Computed values

- NaHgF3 (space group R3c): BLYP+U (remark: doubtful) hole effective mass (harmonic mean over directions) 2.534 m0
- PdSe5SF2 (space group P1): r²SCAN+rVV10 (remark: doubtful) hole effective mass (harmonic mean over directions) 1.008 m0
- ordered In0.125Ga0.875Se0.625S0.375 (space group P3m1), -4.5% equibiaxial strain in (0001), other strain components zero: r²SCAN+D3(BJ) hole effective mass (harmonic mean over directions) 0.444 m0, energy difference ΔE with respect to the unstrained lattice 45.82 meV atom⁻¹, mean in-plane stress σ∥ (positive = tensile) -7.422 GPa
- Bi2Te3 (space group P-3m1), -1% biaxial strain in the (0001) plane: mBEEF hole effective mass (harmonic mean over directions) 0.419 m0; vs expt.: unstrained Bi2Te3 (R-3m): hole mass 0.2 m_e (300 K)
- TeAsI (space group C2/m): r²SCAN+D3(BJ) hole effective mass (harmonic mean over directions) 1.106 m0
- C4H4Cl2 (space group P-1): rVV10 hole effective mass (harmonic mean over directions) 3.166 m0
- In3Ga2AlP6 (space group Pm), +6.75% shear strain between [010] and [100]: r2SCAN meta-GGA hole effective mass (harmonic mean over directions) 0.254 m0, energy difference ΔE with respect to the unstrained lattice 18.34 meV atom⁻¹, shear component of the stress tensor 3.801 GPa
- RbAlS2 (space group Ama2): r2SCAN meta-GGA (remark: doubtful) hole effective mass (harmonic mean over directions) 2.478 m0
- Ga3Al2P4Sb (space group Imm2): OFR2 (remark: doubtful) hole effective mass (harmonic mean over directions) 0.399 m0
- ordered MgMnS1.5Se0.5 (space group Cm), uniaxial strain ε = +1% along [001]: r2SCAN meta-GGA hole effective mass (harmonic mean over directions) 0.977 m0, largest local magnetic moment (spin contribution) 4.356 Bohr magnetons, energy difference ΔE with respect to the unstrained lattice 0.447 meV atom⁻¹, uniaxial stress (tension positive) 0.636 GPa
- SNF3 (space group Pnma): rev-vdW-DF2 hole effective mass (harmonic mean over directions) 3.172 m0
- tetragonal double perovskite Cs2AgAuCl6, uniaxial strain ε = +2.4% along [001]: optB88-vdW hole effective mass (harmonic mean over directions) 0.368 m0
- CS2 (space group P42/mnm), external pressure of 0.5 GPa: HSE06 hybrid DFT (remark: doubtful) hole effective mass (harmonic mean over directions) 0.935 m0
- SrLa2Te2F4 (space group I4/mmm), uniaxial strain ε = -1% along [001]: DFT (PBEsol) hole effective mass (harmonic mean over directions) 0.412 m0, energy difference ΔE with respect to the unstrained lattice 0.555 meV atom⁻¹, uniaxial stress (tension positive) -0.752 GPa
- Lu2OS2 (space group P21/c): r2SCAN meta-GGA hole effective mass (harmonic mean over directions) 0.749 m0
- ordered Mg0.4Zn0.6Se0.6Te0.4 (space group R3m), external pressure of 1 GPa: r2SCAN meta-GGA hole effective mass (harmonic mean over directions) 0.389 m0
- Ba2Sr4N3H3 (space group C2/m), +1.5% biaxial strain in the (010) plane: HSE06 hybrid DFT (remark: doubtful) hole effective mass (harmonic mean over directions) 1.840 m0
- TiSeHBr (space group R3m): r²SCAN+D3(BJ) hole effective mass (harmonic mean over directions) 0.952 m0, isotropic shear modulus μ (Hill approximation) 26.65 GPa, aggregate Young's modulus Y (VRH) 66.93 GPa, elastic tensor component C11 163.1 GPa, elastic tensor component C12 49.04 GPa
- LaHfNbO6 (space group P312): HSE12s (remark: doubtful) hole effective mass (harmonic mean over directions) 1.929 m0
- C8H8N2O2 (space group C2/c), external pressure of 4.5 GPa: BLYP+D3(BJ) (remark: doubtful) hole effective mass (harmonic mean over directions) 2.311 m0
- ZrS3 (space group P21/m), uniaxial strain ε = -2.25% along [001]: r²SCAN+D3(BJ) (remark: doubtful) hole effective mass (harmonic mean over directions) 1.569 m0; vs expt.: unstrained ZrS3 (P21/m): hole mass 0.49 m_e (along a, nano-ARPES)
- Sc2Bi2Sb2Te9 (space group Cm), external pressure of 1 GPa: rev-vdW-DF2 hole effective mass (harmonic mean over directions) 0.198 m0
- Al2Ga3N3As2 (space group C2), (001) in-plane biaxial strain of -1.5%: r2SCAN meta-GGA hole effective mass (harmonic mean over directions) 1.294 m0, energy difference ΔE with respect to the unstrained lattice 4.984 meV atom⁻¹, mean in-plane stress σ∥ (positive = tensile) -3.618 GPa
- TiO2(B), uniaxial strain ε = -1% along [100]: DFT (PBEsol) hole effective mass (harmonic mean over directions) 3.728 m0, energy difference ΔE with respect to the unstrained lattice 0.874 meV atom⁻¹, uniaxial stress (tension positive) -2.096 GPa; vs expt.: unstrained TiO2 (anatase, I41/amd): hole mass 0.8 m_e (298 K)